## V2NiPt5 (space group P4/mmm)
r2SCAN meta-GGA results
compression modulus: 243 GPa

## Ir1 La2 Si3 (space group C222$_{1}$, orthorhombic)
r²SCAN+rVV10 results
compression modulus: 108 GPa

## As1 Ba2 K1 O1 (space group Pnma, orthorhombic)
r²SCAN+rVV10 results
compression modulus: 41 GPa

## Cu1 Ga1 (space group P6$_{3}$/mmc, hexagonal)
r²SCAN+rVV10 results
compression modulus: 119 GPa

## cubic spinel Zn$_{2}$GeO$_{4}$
r2SCAN meta-GGA results
compression modulus: 195 GPa
observed: Zn2GeO4 (R-3): bulk modulus = 117.8 GPa (powder, 295 K, synchrotron X-ray diffraction in a diamond anvil cell)

## Ga1 Hf1 Se3 (space group R3m, rhombohedral)
r²SCAN+rVV10 results
compression modulus: 34 GPa

## K2 O7 W2 (space group P2$_{1}$/c, monoclinic)
r2SCAN meta-GGA results
compression modulus: 60 GPa

## B1 Pd4 Sr1 (space group P6/mmm, hexagonal)
r2SCAN meta-GGA results
compression modulus: 124 GPa

## As6 Ca8 Cd7 Se6 (space group Cm, monoclinic)
r2SCAN meta-GGA results
compression modulus: 54 GPa

## Co20TaSe42 (space group R-3)
r²SCAN+rVV10 results
compression modulus: 62 GPa

## La1 O9 V3 (space group P2$_{1}$/m, monoclinic)
r2SCAN meta-GGA results
compression modulus: 74 GPa

## HfFeAl (space group Imma)
r2SCAN meta-GGA results
compression modulus: 136 GPa

## Ag3 F6 In1 (space group P2$_{1}$/c, monoclinic)
r²SCAN+rVV10 results
compression modulus: 60 GPa

## Ni1 Pt1 W1 (space group Pmmn, orthorhombic)
r2SCAN meta-GGA results
compression modulus: 290 GPa

## Ag10Te (space group Cmcm)
r²SCAN+rVV10 results
compression modulus: 93 GPa

## MgInAsTe (space group P-3m1)
r²SCAN+rVV10 results
compression modulus: 52 GPa

## C7 Hf2 Zr6 (space group P4$_{3}$32, cubic)
r2SCAN meta-GGA results
compression modulus: 204 GPa

## Mg4 Mn1 N6 Ta1 (space group C2/m, monoclinic)
r2SCAN meta-GGA results
compression modulus: 188 GPa

## Ni6HgIn (space group P-6m2)
r²SCAN+rVV10 results
compression modulus: 173 GPa

## Bi1 Ga1 S3 (space group P-3m1, trigonal)
r²SCAN+rVV10 results
compression modulus: 36 GPa

## Al1 Be1 Cu1 Hg1 Te4 (space group Pc, monoclinic)
r²SCAN+rVV10 results
compression modulus: 55 GPa

## In1 Pd1 Tl2 (space group Cmce, orthorhombic)
r2SCAN meta-GGA results
compression modulus: 49 GPa

## Ti3Re2AuHg (space group Cmmm)
r2SCAN meta-GGA results
compression modulus: 177 GPa

## Hf3 Lu6 N10 (space group C2/m, monoclinic)
r2SCAN meta-GGA results
compression modulus: 191 GPa